In the lab, CrO3 (Ama2) shows a volume of 14.71 Å³/atom (diffraction). According to r²SCAN+U+rVV10, CrO3 [Ama2] has a volume of 14 Å³ per atom.
At the r²SCAN level, RbNa$_{2}$Cd$_{3}$As$_{3}$ [P6$_{3}$/mcm, No. 193] shows a volume of 28 Å³ per atom.
According to GGA-PBE, LiCeAlGe2 [P3m1] has a volume of 22 Å³ per atom.
Experimentally, InPS4 (I-4) has a volume of 23.87 Å³/atom (diffraction). At the GGA-PBE level, InPS4 [I-4] shows a volume of 26 Å³ per atom.
At the r²SCAN+U level, AgFeOF$_{2}$ [F222, No. 22] shows a volume of 14 Å³ per atom.
At the HSE level, BeCr$_{12}$GeO$_{21}$ [R3, No. 146] shows a volume of 10 Å³ per atom.
At the r²SCAN level, BaRh$_{6}$P$_{4}$ [I4/mmm, No. 139] shows a volume of 17 Å³ per atom.
According to r²SCAN, Ra$_{3}$Fe$_{4}$O$_{8}$Cl$_{2}$ [C2/m, No. 12] has a volume of 19 Å³ per atom.
At the r²SCAN level, Tl4WO5 [I4] shows a volume of 18 Å³ per atom.
According to GGA-PBE, CsAl(CO3)2 [C2] has a volume of 18 Å³ per atom.
As measured, SrCl2 (Fm-3m) has a volume of 28.30 Å³/atom (diffraction). According to r²SCAN+rVV10, SrCl$_{2}$ [P6$_{3}$mc, No. 186] has a volume of 28 Å³ per atom.
At the r²SCAN+U level, Mn4Pd9O26 [C2/m] shows a volume of 10 Å³ per atom.